First-principles data

With optB88-vdW, we obtain for PdIrLa$_{2}$ (P4/mmm) a density of electronic states g(E) within roughly 0.4 eV on either side of the Fermi level of 0.619 states/eV per atom. Calculations on a (111) film of K2VBr6 (about 12 Å thick (on the ordered crystal's own axes), with Ag for the outermost K) with r²SCAN yield a spin polarization near the Fermi level of 97.35 % and a largest local spin magnetic moment μ$_{spin}$ of 1.221 μB. Calculations on a 2D slab of monoclinic GaTe (1-layer-thick film) with PBE0@PBE yield a calculated electronic band gap of 2.78 eV. Measurements on GaTe (C2/m) find a band gap of 1.67 eV (nanostructure, 4 layers, room-temperature photoluminescence peak). With HSE06, we obtain for a neutral V vacancy in Hf2Ti2VN5 (R-3m) (40-atom cell) a density of electronic states g(E) within roughly 0.4 eV on either side of the Fermi level of 0.303 states/eV per atom. With AM05, we obtain for the (10-10) AlCrTaC surface (P6$_{3}$mc) (film thickness 7.7 Å) (remark: doubtful: it includes the strain energy of another functional's geometry) a surface energy per unit area of 3.33 J m-2. Calculations on a (010)-oriented slab of PtIr$_{2}$ (ca. 12 Å thick) with PBEsol yield a work function Φ of 5.74 eV. Calculations on CuAgAl<sub>2</sub>Te<sub>4</sub> (I-4) with LDA yield a formation energy referenced to the I-42d phases of CuAlTe$_{2}$ and AgAlTe$_{2}$ of 4.26 meV atom⁻¹. With vdW-DF3-opt2, we obtain for a (111)-oriented slab of Rh$_{3}$Ta (ca. 11 Å thick) a work function Φ of 5.25 eV. Calculations on HfNb4C3 (P63/mmc) with HISS yield a density of electronic states g(E) within roughly 0.4 eV on either side of the Fermi level of 0.351 states/eV per atom, a second-order elastic constant C$_{11}$ of 493.3 GPa, a second-order elastic constant C$_{12}$ of 145.1 GPa, a second-order elastic constant C$_{13}$ of 121.5 GPa, a second-order elastic constant C$_{33}$ of 493.7 GPa and a second-order elastic constant C$_{44}$ of -523.7 GPa. With LDA, we obtain for the (100) PdFeP surface (P4/nmm) (film thickness 7.2 Å) a total magnetic moment per atom of 0.55 μ_B/atom. Calculations on P substituting for N (next to 5 Sc and 1 Ti) in Sc2TiN3 (I4/mmm) (1 in 15) with rev-vdW-DF2 (remark: doubtful: it includes the strain energy of another functional's geometry) yield a substitution energy E$_{sub}$ of 4.00 eV. Calculations on a substitutional Ga impurity at the Sn site (site 1 of 2) in Sn$_{3}$CuPd$_{12}$ (P4/mmm) (1 in every 6 substituted) with PBEsol yield a density of electronic states g(E) within roughly 0.4 eV on either side of the Fermi level of 0.754 states/eV per atom. With SOGGA, we obtain for the (11-20) SnAgLu surface (P6$_{3}$mc) (film thickness 9.2 Å) a density of electronic states g(E) within roughly 0.2 eV on either side of the Fermi level of 0.262 states/eV per atom. With HSE06, we obtain for the (110) IrTi$_{3}$ surface (Fm-3m) (film thickness 4.4 Å) a calculated electronic band gap of 0.00 eV. Measurements on bulk IrTi3 (Pm-3n) find a band gap of 0 eV (a metal, no gap). Calculations on a neutral La vacancy in La$_{2}$CaO$_{4}$ (Fd-3m) (pure-element reservoirs, 28-atom supercell) with MACE-MPA-0 (machine-learned potential) yield a formation energy E$_{f}$ of 8.94 eV. Calculations on the (100) HgK$_{2}$SeTe surface (P2$_{1}$/m) (film thickness 15.9 Å) with r²SCAN+D3(BJ)-ATM yield an IP of 4.03 eV.